DFT results

| Crystal | Symmetry | System | Method | Remark | Result | experiment |
|---|---|---|---|---|---|---|
| cubic Hf3SnO8 | P-43m | - | r2SCAN | - | Poisson's ratio (Hill average) 0.409; longitudinal speed of sound in a polycrystal 5.589 km/s; transverse speed of sound in a polycrystal 2.198 km/s; elastic Debye temperature 334.1 K | - |
| tetragonal ZnGa2SnN4 | I-42m | - | PBEsol | doubtful | mean electronic relative permittivity 7.379; long-wavelength refractive index (mean over directions) 2.716 | - |
| orthorhombic VWP2 | Pmc2_1 | - | N12 | - | formation energy -0.8 eV per atom | - |
| orthorhombic Mg5Pt3 | Cmmm | - | HSE06 | doubtful: it relaxed to a cell whose proportions differ from the given one's by over 8% | density of states within about 0.2 eV of the Fermi level 0.240 states/eV per atom | - |
| orthorhombic CaLuGaSi | Amm2 | - | HSE06 | - | computed band gap 0.0 eV | - |
| tetragonal ordered Ag2MgIn0.5Ga0.5 | P4/mmm | - | LDA | doubtful: it includes the strain energy of another functional's geometry | formation energy -0.2 eV per atom | - |
| monoclinic InOF | P2_1/c | - | SevenNet-0 (machine-learned potential) | doubtful | volume 13 Å³ per atom | InOF (Fddd): volume 12.48 Å³/atom (diffraction) |
| BaSrS2O8 | P-3m1 | - | r2SCAN | - | volume 17 Å³ per atom | - |
| perovskite SrFeO3 | - | +3% uniaxial strain along [001] | HISS | without LO-TO splitting | highest zone-center phonon 561 cm⁻¹ | unstrained SrFeO3 (cubic perovskite, Pm-3m): highest zone-centre phonon 559 cm⁻¹ (300 K, far-infrared ellipsometry) |
| Mg2ScNi3 | P4/mmm | - | HSE12 | - | density of states within about 0.2 eV of the Fermi level 0.266 states/eV per atom | - |
| Rb2CdZnBi2 | P-6m2 | - | PBEsol | - | shear modulus (Hill average) 13.38 GPa; Young's modulus (Hill average) 33.18 GPa; elastic constant C11 62.27 GPa; elastic constant C12 24.96 GPa; elastic constant C13 6.71 GPa; elastic constant C33 22.45 GPa | - |
| cubic VWNbRu | F-43m | on the lattice of VWMoRu | PBEsol | - | density of states within about 0.2 eV of the Fermi level 0.666 states/eV per atom | - |
| trigonal ordered Mg0.5Zn0.5S0.75Se0.25 | P3m1 | +2% uniaxial strain along [11-20], other dimensions held | HSE12s | - | computed smallest direct gap 2.966 eV; energy relative to the unstrained cell 2.708 meV/atom; uniaxial stress, positive in tension 1.935 GPa | - |
| orthorhombic CuMg3Zn2 | Amm2 | - | HSE06 | - | volume 18 Å³ per atom | - |
| trigonal GePb2Te3 | P-3m1 | at 2 GPa | CAM-B3LYP | - | computed band gap 3.2 eV | - |
| Mn2Co4Al3In3 | I4/mmm | - | r2SCAN | - | formation energy -0.1 eV per atom | - |